Simulation summary

Compound & Symmetry & System & Method & Remark & Result & experimental value \\
\hline
ScAlN2 & Pm & - & HSE06 & - & calculated maximum gap around the Fermi energy 4.429 eV; calculated gap between the highest occupied and lowest unoccupied levels 4.429 eV & - \\
Ga$_5$AlN$_6$ & Pmm2 & - & LDA & - & calculated maximum gap around the Fermi energy 2.042 eV; calculated gap between the highest occupied and lowest unoccupied levels 2.042 eV & - \\
W2Se3Te & P-6m2 & neutral Se interstitial, 48-atom cell & vdW-DF2 & - & calculated maximum gap around the Fermi energy 0.581 eV; calculated gap between the highest occupied and lowest unoccupied levels 0.581 eV & - \\
ordered Ga$_{0.8}$Al$_{0.2}$N & Imm2 & - & HISS & - & calculated maximum gap around the Fermi energy 4.447 eV; calculated gap between the highest occupied and lowest unoccupied levels 4.447 eV & Ga0.8Al0.2N (alloy, P63mc): optical gap = 3.88 eV (film, 298 K, n-type, on sapphire, transmission cut-off near 320 nm, optical transmission) \\
Sc2PbZrO6 & R3 & neutral Pb interstitial, 30-atom cell & HSE06 & - & calculated maximum gap around the Fermi energy 1.001 eV; calculated gap between the highest occupied and lowest unoccupied levels 0.778 eV & - \\
rubidium hexachlorotellurate (Rb$_2$TeCl$_6$) & I4/m & Ga substitutional on Te, 1 in every 4 substituted & vdW-DF3-opt2 & - & calculated maximum gap around the Fermi energy 2.642 eV; calculated gap between the highest occupied and lowest unoccupied levels 0.000 eV & undoped Rb2TeCl6 (Fm-3m): optical gap = 2.38 eV (300 K, diffuse reflectance) \\
ordered Sn$_{0.5}$GeSi$_{1.5}$N$_4$ & R$\bar{3}$m & O substitutional on N (next to 1 Ge and 3 Si), 1 in every 16 substituted & N12-SX & - & calculated maximum gap around the Fermi energy 0.844 eV; calculated gap between the highest occupied and lowest unoccupied levels 0.725 eV; cell spin magnetic moment 0.999 μB; maximum spin magnetic moment on a single atom 0.371 μB & - \\
PNF$_2$ & Cmc2$_1$ & Ge substitutional on N, 1 in every 8 substituted & SCAN+rVV10 & - & calculated maximum gap around the Fermi energy 1.633 eV; calculated gap between the highest occupied and lowest unoccupied levels 1.225 eV & - \\
Sr2SnI6 & R-3m & Bi substituting for Sn, 1 in 4 & DD-r²SCANH & - & calculated maximum gap around the Fermi energy 1.293 eV; calculated gap between the highest occupied and lowest unoccupied levels 0.986 eV; cell spin magnetic moment 1 μB; maximum spin magnetic moment on a single atom 0.479 μB & - \\
potassium tantalate (KTaO$_3$) & Pm$\bar{3}$m & - & HSE06 & - & calculated maximum gap around the Fermi energy 3.503 eV; calculated gap between the highest occupied and lowest unoccupied levels 3.503 eV & band gap = 3.6 eV (perovskite) \\
double perovskite Sr2AlTaO6 & Fm-3m & Nb substituting for Ta, 1 in 4 & PBEsol & - & calculated maximum gap around the Fermi energy 3.349 eV; calculated gap between the highest occupied and lowest unoccupied levels 3.349 eV & - \\
Mo2SSe3 & P3m1 & neutral Se-on-S antisite, 24-atom cell & GFN1-xTB (tight binding) & doubtful: it relaxed to a cell whose proportions differ from the given one's by over 8% & calculated maximum gap around the Fermi energy 0.897 eV; calculated gap between the highest occupied and lowest unoccupied levels 0.897 eV & - \\
HfPt$_3$S$_8$ & C2/m & - & HSE06+D3(BJ) & - & calculated maximum gap around the Fermi energy 1.498 eV; calculated gap between the highest occupied and lowest unoccupied levels 1.498 eV & - \\
In$_4$Ga$_3$P$_7$ & R3m & As substitutional on P (site 7 of 7), 1 in every 21 substituted & r²SCAN & - & calculated maximum gap around the Fermi energy 0.932 eV; calculated gap between the highest occupied and lowest unoccupied levels 0.932 eV & - \\
KMgTlSiTe$_4$ & I222 & P substitutional on Te, 1 in every 16 substituted & HSE06 & - & calculated maximum gap around the Fermi energy 1.183 eV; calculated gap between the highest occupied and lowest unoccupied levels 0.954 eV; cell spin magnetic moment 1 μB; maximum spin magnetic moment on a single atom 0.380 μB & - \\
In2GaAlAs4 & P-4m2 & - & r²SCAN & - & calculated maximum gap around the Fermi energy 0.729 eV; calculated gap between the highest occupied and lowest unoccupied levels 0.729 eV & - \\